First-principles data

Formula  Symmetry  Case  Theory  Remark  Result  measured
tetragonal InAl2P2N  I-4m2  -  PET-OMAD-S (machine-learned potential)  -  volume 17.7 Å³/atom  -
AlB2N3  I-4m2  -1% biaxial strain in the (100) plane  DFT-PBEsol  doubtful  mean electron mass 0.43 m_e  -
tetragonal ZrTaC2  P4/mmm  -  DFT-PBEsol  -  bulk modulus 289 GPa  -
hcp elemental magnesium  -  -  DFT-PBEsol  -  bulk modulus 38 GPa  bulk modulus = 35.6 GPa (experimental value quoted from the AIP Handbook)
rock-salt scandium monoselenide  -  +0.75% axial strain in the [110] direction  DFT-r2SCAN  -  density of states within about 0.2 eV of the Fermi level 0.604 states/eV per atom; mean Fermi velocity 6.593 10⁵ m/s; Drude plasma energy (mean over directions) 5.971 eV; resistivity times mean free path, ρλ (mean over directions) 9.677 10⁻¹⁶ Ω m²; energy relative to the unstrained cell 0.356 meV/atom; uniaxial stress, positive in tension 0.692 GPa  -
α-molybdenum diboride  -  under 15 GPa pressure  DFT-PBEsol  without LO-TO splitting  top optical phonon 903 cm-1  -
alpha-WB  I41/amd  -  PET-OMAD-S (machine-learned potential)  -  shear modulus (Hill average) 180.1 GPa; Young's modulus (Hill average) 453.4 GPa; elastic constant C11 503.2 GPa; elastic constant C12 214.9 GPa; elastic constant C13 217.5 GPa; elastic constant C33 508.4 GPa  WB (β, orthorhombic Bf CrB-type, Cmcm): Young's modulus = 608 GPa
AlB2-type titanium diboride  -  under 2.5 GPa pressure  PET-OMAD-S (machine-learned potential)  -  shear modulus (Hill average) 254.9 GPa; Young's modulus (Hill average) 572.8 GPa; elastic constant C11 658.4 GPa; elastic constant C12 73.51 GPa; elastic constant C13 96.25 GPa; elastic constant C33 458.0 GPa  TiB2 (P6/mmm): C12 = 49 GPa (by resonant ultrasound spectroscopy, on a single crystal); TiB2 (P6/mmm) at ambient pressure: Young's modulus = 570 GPa (ceramic, 298 K), C13 = 98.4 GPa (single crystal, 300 K, rectangular parallelepiped resonance); TiB2 (hexagonal, P6/mmm) at ambient pressure: shear modulus = 259 GPa (average shear modulus), C11 = 671 GPa, C33 = 440 GPa (single crystal, 298 K)
xenotime-type scandium(III) phosphate  -  -  DFT-PBEsol  -  volume 10.5 Å³/atom  volume = 10.43 Å³/atom (diffraction)
trigonal HfWSi  P3m1  -  DFT-PBEsol  -  elastic constant C13 147.7 GPa; elastic constant C33 257.2 GPa; elastic constant C44 87.46 GPa; Drude plasma energy (mean over directions) 3.514 eV; Drude plasma energy (in the basal plane) 3.767 eV; Drude plasma energy (along c) 2.943 eV  -
trigonal ScGaN2  P3m1  -  DFT-PBE  -  volume 13.3 Å³/atom  -
P-Ti3AlC  -  -2.25% isotropic strain within the (001) plane  DFT-PBEsol  -  resistivity times mean free path, ρλ (along c) 12.99 10⁻¹⁶ Ω m²; energy relative to the unstrained cell 18.61 meV/atom; mean in-plane stress, positive in tension -9.715 GPa  -
antifluorite dipotassium monosulfide  -  under 1.5 GPa pressure  DFT-PBEsol  without LO-TO splitting  top optical phonon 191 cm-1  -
tetragonal Na2Au  I4/mcm  -  DFT-PBEsol  -  lattice constant a 7.280 Å; lattice constant c 5.560 Å; density 5.475 g/cm³; mean distance to the nearest neighbour 2.949 Å  a = 7.417, c = 5.522 Å (CuAl2 type)
YPt5  P6/mmm  -  DFT-r2SCAN  -  density of states within about 0.2 eV of the Fermi level 0.690 states/eV per atom  -
AgMo3  P4/mmm  -  DFT-PBEsol  -  elastic Debye temperature 338.0 K  -